{"formula": "Al8RhNiIr2", "sg": "C222", "xc": "MACE-MPA-0 (machine-learned potential)", "GH [GPa]": 60.01, "E_VRH [GPa]": 140.5, "Poisson's ratio (Voigt–Reuss–Hill average)": 0.171, "longitudinal sound velocity vl (polycrystalline) [km s⁻¹]": 4.777, "transverse wave speed cT in a polycrystalline solid [km s⁻¹]": 3.010, "elastic-constant Debye temperature TD [K]": 392.1}
{"formula": "ReMoSSe3", "sg": "P3m1", "xc": "PBE+D3(BJ)", "DOS within ~0.2 eV of EF [states/eV per atom]": 0.578}
{"formula": "AlTi", "sg": "P-6m2", "xc": "EAM (force field)", "average volume per atom [Å3/atom]": 16.6}
{"formula": "Pt3FeCo4", "sg": "I4/mmm", "xc": "GGA-PBEsol", "heat of formation [eV/atom]": -0.06}
{"formula": "ordered Sn0.5Ge0.5HfO3", "case": "isolated sheet, +1% biaxial strain in its plane", "xc": "GGA-PBEsol", "remark": "doubtful", "electron affinity χ [eV]": 2.78}
{"formula": "YAg3B", "sg": "Pm-3m", "xc": "SCAN", "calculated band gap [eV]": 0.00}
{"formula": "MnRuCo2Pb2", "sg": "P-3m1", "xc": "PET-OMat-S (machine-learned potential)", "heat of formation [eV/atom]": 0.38}
{"formula": "CsPbI2Br perovskite", "sg": "P4/mmm", "experiment": "CsPbI2Br (P21/m): volume 48.16 Å³/atom (295 K, diffraction)", "xc": "r²SCAN", "average volume per atom [Å3/atom]": 48.0}
{"formula": "ferroelectric TaLiO3", "case": "+1.2% biaxial strain in the (11-20) plane", "experiment": "unstrained TaLiO3 (R3c): volume 10.56 Å³/atom (diffraction)", "xc": "PET-OMAD-S (machine-learned potential)", "average volume per atom [Å3/atom]": 10.7}
{"formula": "K8SeO3", "sg": "Pm-3m", "xc": "GGA-PBE", "Poisson's ratio (Voigt–Reuss–Hill average)": 0.366}
{"formula": "ordered SrTi0.5Zr0.5O3", "sg": "P4/mcc", "xc": "GGA-PBE", "calculated band gap [eV]": 2.69}
{"formula": "ordered PbHf0.5Ti0.5O3", "sg": "Pmm2", "case": "+0.8% biaxial strain in the (001) plane", "xc": "PBE+U", "electron effective mass [m₀]": 0.32}
{"formula": "CuCd4As3", "sg": "P-6m2", "case": "at 6 GPa", "xc": "MACE-MPA-0 (machine-learned potential)", "average volume per atom [Å3/atom]": 20.2}
{"formula": "SnGe2N4", "sg": "Imma", "xc": "PET-MAD-S 1.6 (machine-learned potential)", "average volume per atom [Å3/atom]": 11.0}
{"formula": "Hg3Zn3S5Se", "sg": "P3m1", "case": "+1% biaxial strain in the (0001) plane", "xc": "HSE", "calculated min. direct gap [eV]": 0.662}
{"formula": "Ni3Co3Cu2", "sg": "P-4m2", "xc": "MS2", "net magnetic moment μ [μ_B/atom]": 0.92}